[HSE06@PBE] half-Heusler lithium zinc arsenide: calculated bandgap = 1.55 eV [experiment: band gap = 1.51 eV (300 K, optical absorption edge)]
[GLLB-SC] As2K4Zn (space group R-3m), +1% equibiaxial strain in (0001): calculated bandgap = 2.70 eV
[HSE06] barium trisulfide (space group P-421m): calculated bandgap = 2.42 eV [experiment: BaS3 (P-421m): band gap = 2.6 eV (film, 295 K, optical transmission)]
[PBEsol+D3] brucite-type CdH2O2, +1% equibiaxial strain in (0001): calculated bandgap = 1.44 eV [experiment: CdH2O2 (P-3m1): band gap = 4.45 eV (nanostructure, 40 nm, optical absorption)]
[HSE06@PBE] Li2NaP (space group Fm-3m): calculated bandgap = 2.14 eV
[r2SCAN] KLiS (space group P4/nmm): calculated bandgap = 3.76 eV
[GW (G0W0@PBE)] LiBaAs (space group P-6m2), at 1.5 GPa: calculated bandgap = 1.10 eV
[r2SCAN] KPSn (space group P63/mmc), lattice parameters set to KZnP values: calculated bandgap = 0.00 eV